* BeCd4S5 [I-4], at a pressure of 2 GPa: B3LYP calculated lowest direct bandgap 2.986 eV
* BaSrCdAs2 [Cmc2_1], ε_biax = -2% in the (001) plane: TASK calculated lowest direct bandgap 1.625 eV
* bixbyite indium sesquioxide [Ia-3], +2.4% biaxial strain parallel to (001), zero out-of-plane strain: evGW0@PBEsol calculated lowest direct bandgap 1.431 eV [experiment: unstrained In2O3 (bixbyite, Ia-3): band gap 2.9 eV]
* Ag2CdSiSSe3 [Cm], -1% biaxial strain in the (001) plane: DFT-HSE06 calculated lowest direct bandgap 1.644 eV, strain energy E_s 0.908 meV/atom, mean in-plane normal stress in the tension-positive convention -0.598 GPa
* RbPCl3F [P1], at the lattice parameters of RbAsCl3F: SCAN0 calculated lowest direct bandgap 6.014 eV
* BiSb3Te6 [R3m]: DFT-HSE06 calculated lowest direct bandgap 0.510 eV [experiment: BiSb3Te6 (alloy, R-3m): band gap 0.17 eV (FTIR absorption edge)]
* InAl5P6 [C222], on the lattice of InAl5As6: DFT-HSE06 calculated lowest direct bandgap 2.490 eV
* Sr3AsBr3 [Pm-3m], at the lattice parameters of Sr3SbBr3: DFT (LDA) calculated lowest direct bandgap 1.225 eV
* BaAl2Se4 [I4/m]: SCAN calculated lowest direct bandgap 3.275 eV
* Bi2OS2 [P4/nmm], -1.5% biaxial strain in the (110) plane: PBEsol+D3 calculated lowest direct bandgap 0.730 eV [experiment: Bi2OS2 (P4/nmm): optical gap 0.99 eV (from a Tauc plot that assumes a direct transition, at an unstated temperature, by diffuse reflectance, on a powder)]
* BaCa2O3 [Immm]: DFT-HSE06 calculated lowest direct bandgap 4.225 eV
* YVO4 [I41/amd], +4.5% shear strain between [001] and [100]: HISS+SOC calculated lowest direct bandgap 5.374 eV, strain energy E_s 4.417 meV/atom, τ_shear 2.398 GPa [experiment: unstrained YVO4 (I41/amd): band gap 3.8 eV]
* CsYW2O8 [P-3m1]: DFT-HSE06 calculated lowest direct bandgap 6.293 eV
* SnGeO4 [I-4m2], at 10 GPa: DFT-HSE06 calculated lowest direct bandgap 4.391 eV
* ordered In0.25Al0.75Sb [Pmm2], +1.6% uniaxial strain parallel to [100]: vdW-DF2 (remark: doubtful: the gap is so narrow that the bands may be crossed or inverted) calculated lowest direct bandgap 0.048 eV
* BeZn3Te4 [I-42m], ε_biax = +2% in the (001) plane: r2SCAN+D3(BJ) calculated lowest direct bandgap 2.139 eV